First-principles data

Sc3RhNi2Si3 (Amm2) | r2SCAN | reflectance at 589 nm: 45.66 % | refractive index at 589 nm: 3.282 | extinction coefficient at 589 nm: 2.414 | refractive index at 193 nm: 1.812 | extinction coefficient at 193 nm: 1.988
Mo2V2S7Se (P1), W substituting for Mo (next to 5 S and 1 Se), 1 in 4 | GAM | density of states within about 0.4 eV of the Fermi level: 0.560 states/eV per atom
MgZr3Ti2 (P4/mmm, tetragonal), In-for-Mg substitution, 1/4 substitution | MACE-MPA-0 (machine-learned potential) | substitution energy: -0.80 eV
orthorhombic AgCNS (Pnnm), Bi substituting for S, 1 in 8 | PBEsol | computed widest gap near the Fermi level: 1.270 eV | computed gap between filled and empty levels: 0.000 eV; vs measured: AgCNS (C2/c): band gap = 3.4 eV (powder, nanostructure, diffuse reflectance)
Pd9NiIn2 (P4/mmm), Fe substituting for Pd (site 3 of 4), 1 in 18 | HSE06 (remark: doubtful: the cells may be in different spin or electronic states, so their differences needn't come from the stated change) | density of states within about 0.4 eV of the Fermi level: 0.430 states/eV per atom | spin polarisation near the Fermi level: -18.24 % | net spin moment of the cell: 7.916 μB
Zr2TiGeO8 (C2/m), neutral Zr vacancy, 36-atom cell | r2SCAN | net spin moment of the cell: 4 μB | largest spin moment on one atom: 0.619 μB
delta′-Ti2N (I41/amd), (101) surface, 14.9 Å film | r2SCAN | density of states within about 0.2 eV of the Fermi level: 0.638 states/eV per atom
ZnGeN2 (zinc germanium dinitride) (R3m, rhombohedral), neutral Ge vacancy defect, periodic cell with 28 atoms | PBEsol (remark: doubtful: the moment doesn't fit the electron count, so bands are partly filled on this k-mesh) | net spin moment of the cell: 1.778 μB | largest spin moment on one atom: 0.740 μB